Computed values

Cs2MgBr4 (P21/m) by HSEsol => formation energy per atom -1.83 eV atom⁻¹
trigonal Li2SiF6 (lithium silicofluoride) (P312, trigonal) by r2SCAN0 => formation energy per atom -3.46 eV atom⁻¹; vs experiment: Li2SiF6 (P321): formation enthalpy = -2880 kJ/mol (298.15 K)
NaLiFeO3 (Fdd2) by r2SCAN+U => formation energy per atom -1.74 eV atom⁻¹
cubic Pd3In (Pm-3m, cubic) by r2SCAN => formation energy per atom -0.47 eV atom⁻¹; vs experiment: Pd3In (I4/mmm): formation enthalpy = -212.6 kJ/mol (powder, 320 K, liquid-tin solution calorimetry)